Formula, Symmetry, Case, Method, Remark, Result, observed
Ta3Rh5, Cmmm, -1.6% biaxial strain in the (001) plane, PBEsol, -, mean atomic volume 14.8 Å³ per atom, -
RuTaP, "F-43m, No. 216", -, PET-OMat-S (machine-learned potential), -, vL (polycrystal) 5.083 km/s; isotropic aggregate VS 2.295 km/s; elastic Debye temperature θD 300.9 K, -
AlInSrTe4, "P4/nbm, No. 125", -, PBEsol, -, C13 13.40 GPa; C33 61.96 GPa; C44 13.69 GPa; Poisson's ratio (Voigt–Reuss–Hill average) 0.254; vL (polycrystal) 2.938 km/s; isotropic aggregate VS 1.687 km/s, -
LuBrI2, "P21/m, No. 11", -, HSE06+D3(BJ), -, calculated bandgap energy 3.30 eV, -
Sn2PbFe3, "P6/mmm, No. 191", -, r2SCAN, not the ground state; doubtful; without LO-TO splitting, highest Γ-point phonon frequency 245 cm^-1, -
AlScN2, "I41/amd, No. 141", under biaxial strain of -3% in the (110) plane, mBEEF, -, "total energy per atom referenced to zero strain 33.34 meV per atom; average in-plane normal stress (+ tensile, − compressive) -18.61 GPa", -
TiSb2, "P4/nmm, No. 129", -, vdW-DF-cx, -, heat of formation -0.28 eV atom⁻¹, -
ScTi2N3, P-3m1, on the lattice of ScHf2N3, PBEsol+DMFT, -, largest long-lived d-shell local moment in the paramagnetic state 0.111 μ_B; largest equal-time local magnetic moment of any d shell 1.410 μ_B; mass enhancement factor 1.215, -
Pb2NiZnY, "I-4m2, No. 119", -, r2SCAN+rVV10, -, mean density of states in a window of roughly ±0.2 eV centred on EF 0.271 states/eV per atom, -
LaPtP, P-6m2, -, PET-OMAD-S (machine-learned potential), -, C44 52.10 GPa; Poisson's ratio (Voigt–Reuss–Hill average) 0.309; vL (polycrystal) 4.480 km/s; isotropic aggregate VS 2.354 km/s; elastic Debye temperature θD 286.1 K, -
Ni2CoPtSi2, "P4mm, No. 99", -, MVS, -, mean density of states in a window of roughly ±0.2 eV centred on EF 0.559 states/eV per atom, -
GaAgHf, "P-6m2, No. 187", -, HSE06, -, mean density of states in a window of roughly ±0.4 eV centred on EF 0.403 states/eV per atom; G_VRH 67.84 GPa; Hill Young's modulus EH 171.9 GPa; C11 222.8 GPa; C12 84.69 GPa; C13 73.26 GPa, -
hcp Zn, -, -, HSE06, -, calculated bandgap energy 0.00 eV, "band gap 0 eV (a metal, no gap)"
Au3Ag, Pmm2, at 4.5 GPa, r2SCAN, -, lattice constant a 2.880 Å; b lattice parameter 4.760 Å; c lattice constant 4.954 Å; ρ 17.08 g/cm3; nearest-neighbor distance averaged over all atoms 2.862 Å; shortest Au nearest-neighbour distance 2.859 Å, -
BiTeCl, "P63mc, No. 186", -, PBEsol+D3(BJ), -, mean atomic volume 30.0 Å³ per atom, -
VTiB4, "P6/mmm, No. 191", -, OFR2, -, mean atomic volume 8.1 Å³ per atom, -
Zn2Be2STe3, "Pm, No. 6", -, r2SCAN, -, calculated min. direct gap 1.544 eV, -
BaLa2O2, I4/mmm, -, BLYP, doubtful: it relaxed to a cell whose proportions differ from the given one's by over 8%, lowest zone-center optical phonon frequency (negative if imaginary) 30.53 cm^-1, -
Hf2N, "P-3m1, No. 164", -, PBEsol, -, lowest zone-center optical phonon frequency (negative if imaginary) 114.2 cm^-1, -
PbBaS2, "Pm, No. 6", -, HSEsol, -, calculated min. direct gap 1.714 eV, -
cubic SrCl2, -, under biaxial strain of +2.4% in the (111) plane, PBEsol, -, "total energy per atom referenced to zero strain 3.993 meV per atom; average in-plane normal stress (+ tensile, − compressive) 1.034 GPa", -
In5PSb4, "I-4, No. 82", -, PBEsol, -, C44 29.26 GPa; Poisson's ratio (Voigt–Reuss–Hill average) 0.293; estimated Vickers hardness (empirical correlation) 3.363 GPa; vL (polycrystal) 3.697 km/s; isotropic aggregate VS 1.999 km/s; elastic Debye temperature θD 208.1 K, -
Be5SSe4, R3m, -, PBEsol, -, bulk modulus B0 83 GPa, -
ScAl3N4, Amm2, -, HSE06, -, calculated min. direct gap 4.399 eV, -